First-principles data

compound & symmetry & system & theory & result & lab value \\
\hline
rock-salt PbSe & Fm-3m & - & DFT (PBEsol) & average lattice thermal conductivity at 300 K 1.951 W/(m·K); average lattice thermal conductivity of the isotopically pure crystal at 300 K 1.961 W/(m·K) & thermal conductivity = 0.017 W/(cm K) (298 K, lattice part) \\
Li2CN2 & I4/mmm & +5.4% shear strain between [100] and [001] & PET-MAD-S 1.6 (machine-learned potential) & average lattice thermal conductivity at 300 K 14.35 W/(m·K); lattice thermal conductivity κ⊥ (normal to c) at 300 K 16.15 W/(m·K); lattice thermal conductivity κL along c at 300 K 10.74 W/(m·K); average lattice thermal conductivity of the isotopically pure crystal at 300 K 14.60 W/(m·K) & - \\
rhombohedral BaTiO3 & - & at 7.5 GPa & PET-OMAD-S (machine-learned potential) & average lattice thermal conductivity at 300 K 6.317 W/(m·K); lattice thermal conductivity κ⊥ (normal to c) at 300 K 6.068 W/(m·K); lattice thermal conductivity κL along c at 300 K 6.814 W/(m·K); average lattice thermal conductivity of the isotopically pure crystal at 300 K 6.340 W/(m·K) & BaTiO3 (P4mm) at ambient pressure: thermal conductivity = 4.8 W/(m K) (250 K), thermal conductivity = 5.5 W/(m K) (in the basal plane, 300 K, steady state), thermal conductivity = 2.6 W/(m K) (single crystal, along c, 295 K, frequency-domain thermoreflectance) \\
cubic Rb2S & - & under biaxial strain of -1.2% in the (110) plane & PET-OMat-S (machine-learned potential) & average lattice thermal conductivity at 300 K 2.047 W/(m·K); average lattice thermal conductivity of the isotopically pure crystal at 300 K 2.056 W/(m·K) & - \\